Computed values

GGA-PBEsol gives a (110)-oriented surface of Cr1 Ni27 Si26 (#221) a work function Φ of 4.79 eV.
the study of a defect (r2SCAN, against HSE06's band edges, with one trapped carrier's self-interaction removed) gives titanium on the zinc site (Ti(Zn)) in zinc orthotitanate (#95) a defect formation enthalpy at mid-gap EF under the growth conditions most favourable to the defect of -1.94 eV.
r2SCANh predicts that Ag4 Ga1 Ir3 O32 S8 (#2) has a theoretical band-gap energy of 3.38 eV.
r2SCAN+rVV10 predicts that Ge2 N3 Na1 (#36) has a volumetric mass density of 4.81 g cm⁻³, an E_compound − E_competing phases of -126 meV per atom and an E_coh per atom of 4.34 eV atom⁻¹.
r²SCAN predicts that a (001)-oriented surface of Fe1 Rh4 Si2 (#62) has a work function Φ of 4.64 eV.
r²SCAN gives TiIr (P4/mmm) a formation energy of -0.93 eV atom⁻¹.
r2SCAN+rVV10 predicts that Rh3 Te2 (#63) has a bulk modulus K of 169 GPa.
HSE gives Bi3 In1 Se6 (#160) a theoretical minimum direct band gap of 0.79 eV and a theoretical band gap including spin-orbit coupling of 0.10 eV. As measured, Bi1.5In0.5Se3 (alloy, R-3m) has a band gap of 0.6 eV (film, optical).
RPBE predicts that a (110)-oriented surface of β-Mn-type Mo₃Al₂C has an energy of hydrogen adsorption with the revised Perdew–Burke–Ernzerhof (RPBE) functional of -0.73 eV.
r2SCANh gives Al16 Cd1 N16 O16 Zn15 (#8) a formation energy of -1.70 eV atom⁻¹.
r2SCAN+rVV10 gives Ti4Cd2N (Fd-3m) a net magnetic moment μ of 0.00 μB per atom.
r2SCAN+rVV10 predicts that a (101̄3)-oriented surface of Al1 N3 Zr4 (#194) has a specific surface energy of 2.34 J/m².
HSE predicts that K2 Se3 Sn1 (#2) has a theoretical minimum direct band gap of 2.67 eV, a theoretical band gap including spin-orbit coupling of 2.61 eV, a volumetric mass density of 3.44 g cm⁻³ and an E_compound − E_competing phases of 7 meV per atom. In experiments on it, the density is 3.53 g/cm³ (triclinic, single crystal, calculated from X-ray cell).
r²SCAN gives In1 O6 Sc3 (#146) a volumetric mass density of 4.80 g cm⁻³, an E_compound − E_competing phases of 44 meV per atom and an E_coh per atom of 6.46 eV atom⁻¹.
r²SCAN gives a native nitrogen interstitial (Nᵢ) in N1 Zr4 (#64) a binding energy of a single interstitial N atom of 3.96 eV, a V(host + one N atom) − V(host) of -0.2 Å³ and a total magnetic moment of the cell with one extra N atom relative to the pristine cell of 0.00 μ_B.
r²SCAN gives Mo5 V1 (#65) a modulus of elasticity in shear of 117 GPa and a modulus of elasticity of 307 GPa.
HSEsol predicts that Mg8Cd8OTe3Se12 (C2) has a theoretical band-gap energy of 1.88 eV.
r²SCAN predicts that Cu1 Hf3 N1 (#63) has a bulk modulus K of 173 GPa.
r²SCAN gives C1 Nb3 P1 (#63) a bulk modulus K of 235 GPa.
r²SCAN gives a (112̄0)-oriented surface of Ga1 Rh1 U1 (#189) a specific surface energy of 1.46 J/m².
HSE predicts that trimagnesium phosphate-III has a theoretical minimum direct band gap of 7.08 eV.
r²SCAN gives CaRuO3 (Pnma) a volume per atom of 11.3 Å3/atom. Experiment gives it a volume of 11.29 Å³/atom (diffraction).
r2SCAN+rVV10 predicts that Ge4 Hf2 Ti3 (#62) has a net magnetic moment μ of 0.00 μB per atom.
r²SCAN predicts that Bi1 Co5 Y12 (#71) has a volumetric mass density of 5.76 g cm⁻³, an E_compound − E_competing phases of -13 meV per atom, an E_coh per atom of 4.40 eV atom⁻¹ and a total density of states (TDOS) at EF of 0.53 per eV per atom.